- Pd₄Se (space group No. 114), +2.4% strain applied along the [001] axis: DFT (PBEsol) (remark: without LO-TO splitting) top zone-centre optical mode 231 cm^-1
- LaSi₃ (space group No. 59): DFT (PBEsol) calculated electronic band gap 0.00 eV
- PtIrTi₂Ge₂ (space group No. 115): DFT (r2SCAN) calculated electronic band gap 0.00 eV
- AuAgCs₂Te₂ (space group No. 187), +1% [0001] uniaxial strain, lateral dimensions fixed: PET-OMat-S+D3(BJ) (machine-learned potential) lowest ω_opt(Γ) (< 0 if imaginary) 30.56 cm^-1
- BiIn₂SbSe₄ (space group No. 10), -0.8% (001) biaxial strain: DFT (r2SCAN) E_strain 0.731 meV/atom, ⟨σ∥⟩ (tension positive) -0.529 GPa
- Cs₂SiH₆ (space group No. 225): rSCAN directionally averaged hole effective mass (harmonic mean) 1.843 mₑ
- cristobalite-type BPO₄: DFT (r2SCAN) elastic stiffness constant C33 177.9 GPa, elastic stiffness constant C44 69.98 GPa, Poisson's ratio (Voigt–Reuss–Hill average) 0.117, longitudinal sound speed in the polycrystalline material 7.377 km s⁻¹, polycrystalline transverse sound velocity 4.859 km s⁻¹, Debye characteristic temperature from elastic data 722.6 K
- Mg2BeHgZn2Te6 (space group C2): HSE12s V/N 30.2 Å³/atom
- SrCa3Hg2Ge2 (space group P-4m2): DFT (PBEsol) G_VRH 31.40 GPa, Hill Young's modulus EH 76.23 GPa, Γ-point frequency of the computational cell's topmost phonon branch 195.1 cm^-1, mixing enthalpy with respect to Fm3̄m Sr₂HgGe and Fm3̄m Ca₂HgGe 6.221 meV/atom, Poisson's ratio (Voigt–Reuss–Hill average) 0.214, longitudinal sound speed in the polycrystalline material 3.752 km s⁻¹
- Ir₃V (space group No. 221): hybrid DFT (HSE06) V/N 13.6 Å³/atom [lab value: volume = 13.83 Å³/atom (diffraction)]
- Cd₂BaSb (space group No. 99): AM05 near-Fermi-level density of states (DOS, window half-width ≈ 0.2 eV) 0.494 states/eV per atom, ⟨vF⟩ 4.485 10⁵ m/s, isotropically averaged Drude plasma energy 3.108 eV, in-plane Drude plasma frequency 3.261 eV, c-axis Drude plasma frequency 2.777 eV, orientationally averaged ρλ figure of merit 27.71 10⁻¹⁶ Ω m²
- In₂ScYN₄ (space group No. 160): DFT (PBEsol) V/N 12.6 Å³/atom
- CdZn₂MgCa (space group No. 119): SG4 near-Fermi-level density of states (DOS, window half-width ≈ 0.2 eV) 0.500 states/eV per atom
- Al₃Cd₃Sb₃SO₂ (space group No. 8): AM05 near-Fermi-level density of states (DOS, window half-width ≈ 0.4 eV) 0.136 states/eV per atom
- Cd₅MgSr (space group No. 119): DFT (PBEsol) ΔEf -0.24 eV/atom
- RhVGe (space group No. 216): DFT (r2SCAN) ΔEf -0.49 eV/atom